Formula  Space group  System  Functional  Remark  Result  expt.
HfZr2S2Se4  P3m1  -  revTPSS  -  computed lowest direct bandgap 0.997 eV  -
Bi2Li2O2SSe  P4mm  -  DFT-LDA  -  computed lowest direct bandgap 1.417 eV  -
Zn3AsBr3  Pm  -  DD-RSH-CAM  -  computed lowest direct bandgap 2.925 eV  -
wurtzite beryllium oxide  P6_3mc  +2% biaxial strain in the (10-10) plane, other dimensions held  DD-RSH-CAM  -  computed lowest direct bandgap 11.42 eV  unstrained BeO (wurtzite, P63mc): band gap = 10.6 eV
InAl4N5 (indium aluminum nitride)  R-3m  at 8 GPa  HSE06 hybrid DFT  -  computed lowest direct bandgap 4.891 eV  Al0.8In0.2N (alloy, P63mc): band gap = 4.24 eV (film, along c, 300 K, spectroscopic ellipsometry)
stannite Cu2CdSiTe4  I-42m  +1.5% biaxial strain in the (001) plane, other dimensions held  HSE06 hybrid DFT  -  computed lowest direct bandgap 1.179 eV; strain energy per atom 4.270 meV atom⁻¹; average in-plane normal stress (+ tensile, − compressive) 1.563 GPa  -
TlLi2PO4  I-42m  -  LDA+SOC  -  computed lowest direct bandgap 3.119 eV  -
Ba2WO5 (barium tungsten oxide)  Pnma  +1.2% uniaxial strain along [100]  RS-DDH  -  computed lowest direct bandgap 5.005 eV  unstrained Ba2WO5 (Pnma): band gap = 3.9 eV (powder, UV-vis diffuse reflectance)
InAlCl6 (indium aluminum chloride)  C2  +1% biaxial strain in the (001) plane, other dimensions held  rVV10  -  computed lowest direct bandgap 3.291 eV  -
Zr3PbO8  P-43m  -  evGW0@r2SCAN  -  computed lowest direct bandgap 3.787 eV  -
germanium tetrafluoride  I-43m  -  RS-DDH  -  computed lowest direct bandgap 12.37 eV  -
GaTlSSe  P6_3mc  -  TPSSh  doubtful  computed lowest direct bandgap 0.286 eV  -
chalcopyrite CuGaS2  I-42d  -  evGW0@PBEsol  -  computed lowest direct bandgap 1.884 eV  band gap = 2.49 eV
Ga5AlPAs5  P3m1  -  rev-vdW-DF2  -  computed lowest direct bandgap 0.587 eV  -
Sn6SiO8  F-43m  -  DD-r2SCANH+SOC  -  computed lowest direct bandgap 3.138 eV  -
yttrium pyrogermanate  C2/m  +2% biaxial strain in the (001) plane  GW (G₀W₀@r2SCAN)  -  computed lowest direct bandgap 6.292 eV  -
Al4GeSnO10  Amm2  -  DFT (PBEsol)  -  computed lowest direct bandgap 3.553 eV  -
nitrogen  P-1  -  QSGW  -  computed lowest direct bandgap 14.70 eV  N2 (Pa-3): optical gap = 8.5 eV (film, 6 K, VUV absorption)
ZnCd4S4Se  R3m  +3.6% biaxial strain in the (0001) plane  HISS+SOC  -  computed lowest direct bandgap 2.272 eV  -
BaScAgS2Se  Cmcm  at 2 GPa  r2SCAN meta-GGA  -  computed lowest direct bandgap 1.503 eV  -
MgHfN2 (magnesium hafnium nitride)  R-3m  -1.5% uniaxial strain along [0001]  HSE06 hybrid DFT  -  computed lowest direct bandgap 3.159 eV  -
aluminum arsenide  -  -  DSH  -  computed lowest direct bandgap 3.084 eV  smallest direct gap = 3.1 eV (300 K, at Gamma)
MgSbSe2I  C2/m  -  HSE06 hybrid DFT  -  computed lowest direct bandgap 1.921 eV  -
KRb3Pt2H4 (potassium rubidium platinum hydride)  P-4m2  -1.6% uniaxial strain along [100]  WC  -  computed lowest direct bandgap 1.821 eV  -